Simulation summary

Within r2SCAN meta-GGA, gallium aluminum phosphide (Ga2AlP3) in C222 is found to have an enthalpy of formation of -0.60 eV/atom.
Within DFT (PBEsol), intermetallic GdAuZn2Ga in I-4m2 is found to have an enthalpy of formation of -0.47 eV/atom.
Within PBEsol+D3(BJ), Hg3ZnS4 in R3m is found to have an enthalpy of formation of -0.37 eV/atom.
Within PET-OMat-S (machine-learned potential), cesium tin telluride (CsSnTe3) in P-1 is found to have an enthalpy of formation of -0.51 eV/atom.
Within r2SCAN meta-GGA, hafnium nitride (Hf3N4) in R-3m (remark: doubtful) is found to have an enthalpy of formation of -1.80 eV/atom.
titanium niobium nitride (TiNb2N3) in P6_3/mmc was studied in r2SCAN meta-GGA, where its enthalpy of formation equals -1.49 eV/atom.
Rb2TeF4Br2 in I4/mmm was studied in SevenNet-0 (machine-learned potential), where its enthalpy of formation equals -2.02 eV/atom.
Within MACE-MPA-0+D3(BJ) (machine-learned potential), AcScTeO6 in P312 is found to have an enthalpy of formation of -2.73 eV/atom.
Within optB88-vdW, Lu6TaO12 in R-3 (remark: doubtful: it includes the strain energy of another functional's geometry) is found to have an enthalpy of formation of -3.68 eV/atom.
Within r2SCAN meta-GGA, W2MoPt in P4/mmm is found to have an enthalpy of formation of -0.01 eV/atom.
Within DFT-LDA, BaCaOSe in P6_3mc is found to have an enthalpy of formation of -2.48 eV/atom.
TaSiSb in P4/nmm was studied in DFT (PBEsol), where its enthalpy of formation equals -0.38 eV/atom.
Within r2SCAN meta-GGA, tantalum molybdenum carbide (TaMoC2) in R3m is found to have an enthalpy of formation of -0.37 eV/atom.
TiFe2Si in Fm-3m was studied in SCAN, where its enthalpy of formation equals -0.66 eV/atom.
ordered GeS0.5Se1.5 in C2/m was studied in DFT-LDA (remark: doubtful: it includes the strain energy of another functional's geometry), where its enthalpy of formation equals -0.19 eV/atom.
half-Heusler ZrIrAs in F-43m was studied in RPA@r²SCAN, where its enthalpy of formation equals -0.98 eV/atom.
Cd4BeSeTe4 in R3m was studied in r2SCAN meta-GGA, where its enthalpy of formation equals -0.53 eV/atom.
ordered Sc0.625Ga0.375N in P4mm was studied in SG4, where its enthalpy of formation equals -1.24 eV/atom.
intermetallic LaLuScAu3 in I4/mmm was studied in DFT (PBEsol), where its enthalpy of formation equals -0.81 eV/atom.
InGa3BP5 in R3m was studied in MACE-MPA-0 (machine-learned potential), where its enthalpy of formation equals -0.17 eV/atom.
TiWSe2Te2 in P3m1 was studied in HSE06 hybrid DFT (remark: doubtful: it includes the strain energy of another functional's geometry), where its enthalpy of formation equals -0.63 eV/atom.
Within SevenNet-0 (machine-learned potential), ordered Hg0.6Mg0.4Se in R3m is found to have an enthalpy of formation of -0.61 eV/atom.
calcium cadmium zinc selenide (CaCd2ZnSe4) in R3m was studied in r²SCAN+rVV10 (remark: doubtful: it includes the strain energy of another functional's geometry), where its enthalpy of formation equals -1.00 eV/atom.
Within r²SCAN+D4, BeHg3TeS3 in R3m is found to have an enthalpy of formation of -0.38 eV/atom.
intermetallic Pt3Cu in P6_3/mmc was studied in SOGGA, where its enthalpy of formation equals -0.05 eV/atom.
Cs4Cu3AgPo4 in I-42m was studied in DFT (PBEsol), where its enthalpy of formation equals -0.35 eV/atom.
Within vdW-DF3-opt1, ordered Hf0.75Ti0.25N in Cmmm is found to have an enthalpy of formation of -2.00 eV/atom.
Within DFT-LDA, WTaGeSi3 in Amm2 is found to have an enthalpy of formation of -0.37 eV/atom.
zirconium vanadium carbide (ZrV2C) in Cmcm was studied in optB88-vdW, where its enthalpy of formation equals -0.36 eV/atom.
Within DFT (PBEsol), Na3InP2 in Ibam is found to have an enthalpy of formation of -0.35 eV/atom.
Within optB86b-vdW, Rb2Cd2SSe2 in C2/m (remark: doubtful: it includes the strain energy of another functional's geometry) is found to have an enthalpy of formation of -0.93 eV/atom.
platinum silicide (PtSi) in P4/nmm was studied in DFT-LDA, where its enthalpy of formation equals -0.68 eV/atom. When PtSi (Pnma) is measured, the formation enthalpy is -120 kJ/mol (298.15 K).